We ran r2SCAN on PtPdGeSi [Cc] and found that its density of states within about 0.4 eV of the Fermi level is 0.242 states/eV per atom. We ran PBE+D3(BJ) on MgI2 [R-3m] (+3% biaxial strain in the (0001) plane) and found that its volume is 35.1 Å³/atom. When unstrained MgI2 (P-3m1) is measured, the volume is 34.18 Å³/atom (150 K, diffraction).